{"formula": "Ti2TaMn3", "sg": "P4/mmm", "case": "(110) surface, 6.3 Å film", "xc": "WC", "remark": "doubtful", "work function [eV]": 4.18}
{"formula": "CdHg4Te5(1 0 0)", "sg": "Imm2, #44", "case": "film 4.6 angstroms in thickness", "measured": "bulk Hg0.8Cd0.2Te (alloy, F-43m): band gap = 0.16 eV (298 K, optical absorption)", "xc": "r2SCAN meta-GGA", "theoretical band gap [eV]": 1.68}
{"formula": "CsClF(1 1 0)", "sg": "I4/mmm, #139", "case": "film 12.0 angstroms in thickness", "xc": "HSE06 hybrid DFT", "electron affinity [eV]": 2.21}
{"formula": "cubic Cs2NaAlF6(1 1 0)", "sg": "Fm-3m, #225", "case": "film 9.1 angstroms in thickness", "xc": "PBEsol+D3", "theoretical band gap [eV]": 5.53}
{"formula": "PtPdTe3S", "case": "substitutional Cu on the Pt site in a sheet, sublattice concentration 1/4", "xc": "DFT-LDA", "substitution energy [eV]": 1.20}
{"formula": "CuFeSb", "sg": "R-3m, #166", "measured": "CuFeSb (P4/nmm): ordered moment = 1.5 μB (for Fe, neutron powder diffraction)", "xc": "GGA-PBEsol", "density of states within about 0.4 eV of the Fermi level [states/eV per atom]": 0.770, "spin polarisation near the Fermi level [%]": -38.98, "largest spin moment on one atom [μB]": 1.778}
{"formula": "Co6HfTi2Si6", "sg": "Fmmm", "xc": "HSE06 hybrid DFT", "density of states within about 0.4 eV of the Fermi level [states/eV per atom]": 0.328}
{"formula": "Cr2WMoC4", "sg": "Pmm2, #25", "case": "substitutional Co on the Cr site (site 2 of 2), sublattice concentration 1/8", "xc": "GGA-PBEsol", "substitution energy [eV]": 1.68}
{"formula": "Hf3TaNb2C6", "sg": "C2/m", "xc": "PET-MAD-S 1.6 (machine-learned potential)", "shear modulus (Hill average) [GPa]": 172.2, "Young's modulus (Hill average) [GPa]": 420.3, "Poisson's ratio (Hill average)": 0.221, "longitudinal speed of sound in a polycrystal [km/s]": 6.464, "transverse speed of sound in a polycrystal [km/s]": 3.869, "elastic Debye temperature [K]": 561.1}
{"formula": "Ti7AgC8", "sg": "P4/mmm, #123", "case": "distant dopant pair", "xc": "DFT-LDA", "density of states within about 0.4 eV of the Fermi level [states/eV per atom]": 0.247}
{"formula": "SnSi3C", "sg": "Cm", "xc": "r2SCAN meta-GGA", "density of states within about 0.4 eV of the Fermi level [states/eV per atom]": 0.246}
{"formula": "Zr4WGe3", "sg": "I4/mcm, #140", "xc": "GGA-PBEsol", "density of states within about 0.4 eV of the Fermi level [states/eV per atom]": 0.594, "shear modulus (Hill average) [GPa]": 79.08, "Young's modulus (Hill average) [GPa]": 203.1, "elastic constant C11 [GPa]": 292.5, "elastic constant C12 [GPa]": 115.6, "elastic constant C13 [GPa]": 74.05}
{"formula": "Y6AlTe2", "sg": "P-62m, #189", "xc": "PET-OMat-S (machine-learned potential)", "volume [Å³ per atom]": 28.1}
{"formula": "NiCN2", "sg": "Cmcm", "case": "neutral C-on-N antisite, 32-atom cell, from the pure elements", "xc": "GGA-PBEsol", "formation energy [eV]": 1.57}
{"formula": "BaSrCaTcO6", "sg": "I-4, #82", "xc": "SevenNet-0 (machine-learned potential)", "energy of mixing from Ba2CaTcO6 and Sr2CaTcO6 in the I4/m structure [meV/atom]": 7.830}
{"formula": "AuAlS2", "sg": "R-3m, #166", "xc": "GGA-PBEsol", "volume [Å³ per atom]": 19.1}
{"formula": "BaAg2VSe4", "sg": "I222, #23", "xc": "HSE06 hybrid DFT", "net magnetic moment [μB per atom]": 0.13}
{"formula": "Pt3Si", "sg": "I4/mcm, #140", "xc": "HSE06 hybrid DFT", "density of states within about 0.4 eV of the Fermi level [states/eV per atom]": 0.240}
{"formula": "Ti6Co5Ir", "sg": "Immm", "xc": "GGA-PBEsol", "density of states within about 0.4 eV of the Fermi level [states/eV per atom]": 1.067, "spin polarisation near the Fermi level [%]": 16.50, "largest spin moment on one atom [μB]": 0.952}
{"formula": "Ti2GaGe3", "case": "(010)-cut slab, thickness t ≈ 11 Å (ordered-cell indices), Hf substitution at the outermost Ti sites", "xc": "GGA-PBEsol", "work function [eV]": 4.55}
{"formula": "Ti2MnRh2CuGa2", "sg": "P-4m2, #115", "case": "neutral vacancy on the Cu sublattice, 32-atom supercell", "xc": "r2SCAN+rVV10", "density of states within about 0.4 eV of the Fermi level [states/eV per atom]": 0.395}
{"formula": "Ta4Pt5Zn", "sg": "P4/mmm", "case": "(101) surface, 8.3 Å film", "xc": "GGA-PBEsol", "surface energy [J/m²]": 2.74}
{"formula": "Mo2VSe2Te4", "sg": "P3m1, #156", "case": "neutral vacancy on the Se sublattice (site 2 of 2), supercell size: 36 atoms, reference: pure elements", "xc": "r2SCAN meta-GGA", "remark": "doubtful: it includes the strain energy of another functional's geometry", "formation energy [eV]": 1.52}
{"formula": "IrCo2Pt", "sg": "P4/nmm", "xc": "GGA-PBEsol", "density of states within about 0.4 eV of the Fermi level [states/eV per atom]": 1.410, "spin polarisation near the Fermi level [%]": -11.23, "largest spin moment on one atom [μB]": 1.562}